Calculated properties

## Ir-Sn compound IrSn4 [Ccce]
r2SCAN results
V/N: 23 Å^3/atom
experimental value: IrSn4 (I41/acd): volume = 22.66 Å³/atom (diffraction)

## Ti-Mo compound TiMo4 [C2/m], biaxial ε_∥ = +3%, (010) plane
EAM (force field) results
V/N: 17 Å^3/atom

## MgZn6S6Se [R3m], biaxial ε_∥ = +1%, (0001) plane
PET-OMat-S+D3(BJ) (machine-learned potential) results
V/N: 21 Å^3/atom

## In4Sn4SbP3 [P-43m]
r2SCAN results
V/N: 28 Å^3/atom

## Cd5HgSSe5 [P3m1]
PBEsol results
V/N: 28 Å^3/atom

## Bi2O2Te [I4/mmm]
LDA results
V/N: 19 Å^3/atom

## thallium ruthenium chromium oxide (TlRuCrO6) [P-31m]
SevenNet-0 (machine-learned potential) results
V/N: 12 Å^3/atom

## rubidium sodium silver telluride (RbNaAg2Te2) [P-3m1]
PET-MAD-S 1.6 (machine-learned potential) results
V/N: 30 Å^3/atom

## Nb-Au compound Nb3Au2 [I4/mmm]
SOGGA results
V/N: 17 Å^3/atom
experimental value: volume = 17.34 Å³/atom (diffraction)

## platinum nickel germanide (Pt5NiGe3) [Amm2], pressurized to 9 GPa
SevenNet-l3i5 (machine-learned potential) results
V/N: 15 Å^3/atom

## C3H20N4Te10 [Fmm2]
r²SCAN+D3(BJ) results
V/N: 19 Å^3/atom

## LiCuZnHfS4 [P222], uniaxial strain ε = +2% along [010]
r2SCAN results
V/N: 20 Å^3/atom

## rubidium strontium rhodium fluoride (RbSrRhF6) [F-43m]
PET-MAD-S 1.6 (machine-learned potential) results
V/N: 15 Å^3/atom

## hafnium vanadium carbide (Hf2V2C3) [C2/m]
PBEsol results
V/N: 12 Å^3/atom

## Cs3CuGe4 [Pmmn]
MACE-MPA-0 (machine-learned potential) results
V/N: 36 Å^3/atom

## gallium vanadium oxide (GaVO4) [Cmcm]
PBEsol results
V/N: 12 Å^3/atom